TiPdSi2(100) surface [Pmn21], thickness t = 5.9 Å; DFT-PBE; vacuum work function: 4.58 eV
As4P3Br3, neutral As vacancy (next to 4 P) in a sheet, 30-atom cell; DFT (LDA) (remark: doubtful); vacuum work function: 4.54 eV
TaWN2(100) surface [Imm2], thickness t = 7.3 Å; DFT-PBE; vacuum work function: 4.53 eV
vanadium(III) oxybromide [Pmmn], 2D sheet, 2 ML; DFT (LDA); vacuum work function: 5.04 eV
gold diantimonide(001) surface [Pa-3], thickness t = 6.8 Å; DFT-r2SCAN; vacuum work function: 4.67 eV
AuAg2(0001) surface [P-3m1], thickness t = 21.7 Å; DFT-PBE; vacuum work function: 4.53 eV
MnAlGe, (001) film, about 12 Å thick; DFT-PBE; vacuum work function: 4.59 eV
CoNiGe2(010) surface [Pmc21], thickness t = 17.8 Å; DFT-PBE; vacuum work function: 4.41 eV
SiTiN2(11-20) surface [R-3m], thickness t = 8.3 Å; DFT (LDA); vacuum work function: 4.46 eV
RuRh5(100) surface [C2/m], thickness t = 11.3 Å; DFT-PBEsol; vacuum work function: 5.07 eV
HfPdSi, (001) thin film, approximately 11 Å thick; WC (remark: doubtful); vacuum work function: 3.92 eV
LaNi2Si(11-20) surface [R-3m], thickness t = 6.0 Å; DFT (LDA); vacuum work function: 3.85 eV
TaMo4(010) surface [Fmmm], thickness t = 4.5 Å; DFT-PBE; vacuum work function: 4.53 eV
PtSn4(001) surface [Ccce], thickness t = 12.8 Å; DFT-PBEsol; vacuum work function: 4.31 eV [experiment: PtSn4 (orthorhombic PtSn4, Ccce): work function 4.7 eV (film, (010) face, photoemission secondary electron cut-off)]
NbMoS3Se [Cm], 2D sheet, 2 ML; DFT (LDA) (remark: doubtful); vacuum work function: 6.21 eV
FeSb2 [Pnnm], (001) surface, 4.7 Å film; PW91 (remark: doubtful); vacuum work function: 4.17 eV
PtNiGe2(110) surface [Pmc21], thickness t = 12.4 Å; DFT-PBEsol; vacuum work function: 4.73 eV
GeAsSe, neutral As vacancy defect (v_As) in a sheet, 24-atom host supercell; DFT-PBEsol (remark: doubtful); vacuum work function: 4.63 eV
RuCuAl4(101) surface [P4/mmm], thickness t = 6.7 Å; DFT-PBEsol; vacuum work function: 4.36 eV
Li2Au5 [C2/m], (100) surface, 9.4 Å film; DFT-PBEsol; vacuum work function: 4.12 eV
TiGeSi(100) surface [Fdd2], thickness t = 4.9 Å; DFT-PBE; vacuum work function: 4.63 eV
tetragonal cesium superoxide(100) surface, thickness t = 4.5 Å; DFT-r2SCAN; vacuum work function: 3.73 eV
Fe4Co(0001) surface [R-3m], thickness t = 4.1 Å; DFT-PBE; vacuum work function: 3.77 eV
L12 TiZn3 [Pm-3m], (111) surface, 8.9 Å film; DFT-PBE; vacuum work function: 4.04 eV